Calculated properties

Y2H2BrI3 in P-3m1, 5% unlike-species pairs, P-3m1 ordering; CAM-B3LYP; calculated band gap 6.81 eV
CCl4 in I-42m; evGW@r2SCAN; calculated band gap 9.41 eV
Al2GeSe in I-42d, at 4 GPa; DFT-r2SCAN; calculated band gap 1.43 eV
Y3NbO7 in Pnma; vdW-DF; calculated band gap 3.04 eV
PbCdSn2Te4 in Imma; DFT (LDA); calculated band gap 0.00 eV
HfGeN2O in Cc; ωB97X; calculated band gap 9.25 eV
ordered Al0.25In0.75Se in P1, 50% unlike-species pairs, P1 ordering; rev-vdW-DF2; calculated band gap 0.49 eV
Ta2Nb2C5 in Cm, +2.4% biaxial strain in the (001) plane, other dimensions held; TM; calculated band gap 0.00 eV
TiSn3S8 in P3m1, under uniaxial strain of +1% in the [1-100] direction; DFT (LDA); calculated band gap 0.46 eV
half-Heusler YNiBi in F-43m, under biaxial strain of -2% in the (001) plane; DFT-r2SCAN; calculated band gap 0.24 eV
TaAu3 in Fm-3m; DFT-HSE06; calculated band gap 0.00 eV
chalcopyrite AgAlSe2, under uniaxial strain of +0.5% in the [001] direction; GLLB-SC; calculated band gap 2.58 eV; vs experimental value: unstrained AgAlSe2 (I-42d): band gap = 2.5 eV
ZrTaCoNi3 in Cm, Cm order with 42% unlike pairs; vdW-DF3-opt2; calculated band gap 0.00 eV
KGaGeO4 in C2; DFT-HSE06; calculated band gap 4.50 eV
Sc2Si4O11 in P-1, +1.6% uniaxial strain along [100], other dimensions held; HSE06+D3(BJ); calculated band gap 6.02 eV
InAl3B2N6 in P3m1, external pressure of 10 GPa; GW (G₀W₀@PBE); calculated band gap 2.17 eV
SnPt3S4Se4 in P3m1, external pressure of 1 GPa; HSE06+D3(BJ); calculated band gap 0.20 eV
Zn7BeSe7Te in P3m1; OFR2; calculated band gap 0.66 eV
PbSnZn2Te4 in R3m; mBEEF; calculated band gap 0.00 eV
Y2SeO6 in I-42m, at the lattice parameters of Y2SO6; revTPSS; calculated band gap 3.96 eV
Zr3S5Se in R3; evGW0@r2SCAN; calculated band gap 1.80 eV
NbNO2F6 in C2/m, external pressure of 1.5 GPa; MN15-L; calculated band gap 5.09 eV
AuCuIn2O2Se2 in P-4m2; DFT-HSE06; calculated band gap 0.00 eV
C9H7P3 in P-1, under biaxial strain of -1% in the (001) plane; HSE06+D3; calculated band gap 1.91 eV
BaMnO2 in P3121; PBEsol+DMFT; calculated band gap 2.81 eV
SrBr2 in R-3m; MS1; calculated band gap 5.25 eV
VCr2Mn3 in P4/mmm, +3.38% shear deformation between [001] and [110]; DFT-PBEsol; calculated band gap 0.00 eV
ordered Ge1.5Si1.5N4 in P-6; r2SCAN0; calculated band gap 5.89 eV
Sr3MoO6 in C2/m; B3LYP; calculated band gap 4.03 eV
AgNi2VS4 in P-42m, +1% biaxial strain in the (001) plane; DFT-HSE06 (remark: doubtful); calculated band gap 1.19 eV
InGaMgSe4 in R3m; DFT-r2SCAN (remark: doubtful: the gap is so narrow that the bands may be crossed or inverted); calculated band gap 0.11 eV
HgZn2Te3 in Cm, Imm2 order; DFT-HSE06; calculated band gap 1.29 eV